First-principles data

Crystal; Space group; System; experiment; Theory; Remark; Result
magnesium germanium nitride; R3m; +1.2% biaxial strain parallel to (0001); MgGeN2 (Pna21): band gap 4.28 eV (film, optical transmittance); DFT-PBE; -; calculated band gap 0.00 eV
AlAgTi; I4mm; -; -; DFT-PBEsol; -; formation energy -0.24 eV/atom
AlYN2; P3m1; -; -; PET-OMAD-S (machine-learned potential); -; formation energy -1.32 eV/atom
MoCu; P4/mmm; -; -; MACE-MPA-0 (machine-learned potential); -; formation energy 0.23 eV/atom
InCuNi; I4mm; -; -; DFT-PBEsol; -; formation energy -0.01 eV/atom
Au2AgIn; P3m1; -; -; DFT-PBEsol; -; volume 18.2 Å³/atom
YNaSe2; R-3m; -; -; DFT-PBEsol; without LO-TO splitting; highest zone-center phonon 218 cm-1
Al4SbAs3; I-42m; -; -; DFT-PBE; -; volume 25.1 Å³/atom
InScN2; P4/mmm; under +3.6% shear between [001] and [110]; -; DFT-PBEsol; -; bulk modulus 195 GPa
alpha-Ti; P63/mmc; at 1.5 GPa; Ti (P63/mmc) at ambient pressure: volume 17.64 Å³/atom (diffraction); DFT-PBEsol; -; volume 16.5 Å³/atom
WZrC; P3m1; -; -; PET-OMat-S (machine-learned potential); -; volume 14.5 Å³/atom
Ta2GeSi3; P4mm; -; -; PET-MAD-S 1.6 (machine-learned potential); -; "elastic constant C44 176.9 GPa; Poisson's ratio (Hill average) 0.170; longitudinal speed of sound in a polycrystal 5.769 km/s; transverse speed of sound in a polycrystal 3.637 km/s; elastic Debye temperature 486.4 K"
GaBNP; P3m1; +1.5% biaxial strain parallel to (0001); -; revPBE; -; hole mass (harmonic mean over directions) 0.391 m_e
MoNb2CN2; P3m1; -; -; PET-MAD-S 1.6 (machine-learned potential); -; lowest optical phonon at the zone centre (negative if imaginary) 160.9 cm⁻¹
MgAl7; P-6m2; -; -; DFT-r2SCAN; doubtful: it includes the strain energy of another functional's geometry; energy of mixing from Mg and Al in the P63/mmc structure 6.323 meV/atom
B2 AgMg; -; -; -; DFT-PBEsol; without LO-TO splitting; highest zone-center phonon 210 cm-1
VZrC2; P4/mmm; -; -; DFT-PBEsol; -; "density of states within about 0.2 eV of the Fermi level 0.465 states/eV per atom; mean Fermi velocity 4.099 10⁵ m/s; shear modulus (Hill average) 182.6 GPa; Young's modulus (Hill average) 443.5 GPa; elastic constant C11 490.4 GPa; elastic constant C12 169.0 GPa"
MoSiC2; R3m; -; -; PET-OMAD-S (machine-learned potential); -; volume 11.4 Å³/atom
Au; Fm-3m; -; resistivity 2.35 μΩ cm (bulk); DFT-PBEsol; -; resistivity at 300 K 2.4 μΩ cm
B1 niobium monocarbide; -; uniaxial strain ε = -1.2% along [110]; -; DFT-r2SCAN; -; "density of states within about 0.2 eV of the Fermi level 0.351 states/eV per atom; mean Fermi velocity 8.415 10⁵ m/s; Drude plasma energy (mean over directions) 7.726 eV; resistivity times mean free path, ρλ (mean over directions) 7.072 10⁻¹⁶ Ω m²; energy relative to the unstrained cell 2.557 meV/atom; uniaxial stress, positive in tension -6.095 GPa"
rocksalt rubidium fluoride; -; -; volume 22.43 Å³/atom (diffraction); PET-OMAD-S (machine-learned potential); -; volume 22.1 Å³/atom
magnesium oxide; -; -; band gap 8.0 eV (rock-salt, approximate value); LDA (VWN); -; calculated band gap 4.67 eV
silver chloride; P6_3mc; -; AgCl (Fm-3m): volume 21.33 Å³/atom (diffraction); MACE-MPA-0 (machine-learned potential); -; volume 28.1 Å³/atom
CdYGe; P6_3/mmc; -; -; DFT-PBEsol; -; formation energy -0.52 eV/atom